Calculated properties

r2SCAN predicts that ScTiO in P4/nmm has a lattice constant a of 3.158 Å, a unit-cell parameter c of 7.972 Å, a calculated density of 4.545 g/cm3 and a mean nearest-neighbour (NN) spacing of 2.201 Å.

r2SCAN predicts that SrAs<sub>2</sub>O<sub>6</sub> in C2/m has a volume per atom of 12.8 Å³/atom.

rMGGAC gives GaAl<sub>3</sub>As<sub>3</sub>Sb in P3m1 (remark: doubtful: the run may have ended in a false, metastable or unconverged electronic or spin state) a hole conductivity effective mass (directional harmonic mean) of 0.326 m₀.

HSE06 gives Y<sub>2</sub>CoRu<sub>3</sub>P<sub>4</sub> in C222 (+2% biaxial strain in the (001) plane) a lowest optical phonon frequency at Γ (imaginary shown as negative) of 93.39 cm-1.

r2SCAN+D3(BJ) predicts that ZrVS<sub>4</sub> in Cm has a lowest optical phonon frequency at Γ (imaginary shown as negative) of 99.51 cm-1.

PET-OMat-S (machine-learned potential) predicts that Ni<sub>2</sub>CuIn<sub>3</sub> in P-3m1 has a lowest optical phonon frequency at Γ (imaginary shown as negative) of 65.63 cm-1.

HISS predicts that Rb<sub>2</sub>HfBr<sub>4</sub>I<sub>2</sub> in C2/m (-2.4% uniaxial strain along [010]) has a calculated energy gap of 4.35 eV.

PBEsol0+SOC gives Cu<sub>2</sub>In<sub>2</sub>STe<sub>3</sub> in C2 a volume per atom of 27.0 Å³/atom.

LDA predicts that SiC (carborundum) in Cmmm (at 3 GPa) (remark: doubtful: the k-mesh, or the interpolation on it, may be too coarse; without LO-TO splitting) has a highest phonon wavenumber at q = 0 (without LO–TO splitting) of 1469 cm-1. In the lab, SiC (3C (zinc blende), F-43m) at ambient pressure shows a highest zone-centre phonon of 797.5 cm⁻¹ (292 K, FTIR reflectance).

r2SCAN gives In<sub>2</sub>PAs in P3m1 a lowest optical phonon frequency at Γ (imaginary shown as negative) of 38.41 cm-1.

PBEsol predicts that HgCd<sub>3</sub>Te<sub>4</sub> in I-42m has an E<sub>form</sub> of -0.32 eV atom⁻¹.

LDA gives MgSr<sub>2</sub>Al<sub>7</sub> in P-4m2 (on the lattice of MgLa2Al7) a calculated energy gap of 0.00 eV.